Computed values

| compound | space group | case | theory | remark | result | experiment |
|---|---|---|---|---|---|---|
| HfO₈Si₂Sn | No. 47 | - | GGA-PBE | - | unit cell dimension a 2.974 angstrom; cell length b 6.459 angstrom; length of lattice vector c 6.576 angstrom; calculated density 6.327 g/cc; average distance from each atom to its closest neighbor 1.900 angstrom | - |
| Hf2Zr3O10 | R-3m | -1% uniaxial strain along [0001] | PET-MAD-S 1.6 (machine-learned potential) | - | atomic volume 10.8 Å3/atom | - |
| NbSeTe | No. 160 | - | PBE+D3(BJ) | - | total DOS at the Fermi energy 0.921 states/eV per atom; Fermi-surface average of vF 2.780 10⁵ m/s | - |
| yttrium gallium aluminum nitride YGaAl₂N₄ | No. 10 | - | r²SCAN | - | computed energy band gap 1.32 eV | - |
| indium gallium aluminum antimonide In₂GaAlSb₄ | No. 160 | - | GGA-PBEsol | - | lowest zone-center optical phonon frequency (negative if imaginary) 27.49 cm^-1 | - |
| aluminum selenide (Al₂Se₃) | No. 164 | +2.4% [11̄00] uniaxial strain | LDA | doubtful: the gap is so narrow that the bands may be crossed or inverted | computed lowest direct bandgap 0.917 eV | unstrained Al2Se3 (defect wurtzite, P63mc): band gap 3.1 eV (300 K) |
| zinc-blende mercury selenide | - | ε_biax = -2.4% in the (111) plane | MACE-MPA-0 (machine-learned potential) | without LO-TO splitting | highest optical phonon frequency at Γ 112 cm^-1 | unstrained HgSe (F-43m): highest zone-centre phonon 133 cm⁻¹ (90 K, Raman scattering) |
| gallium aluminum arsenide Ga₃AlAs₄ | No. 25 | under biaxial strain of +2% in the (100) plane, other dimensions fixed | PET-OMAD-S (machine-learned potential) | - | lowest zone-center optical phonon frequency (negative if imaginary) 68.77 cm^-1 | - |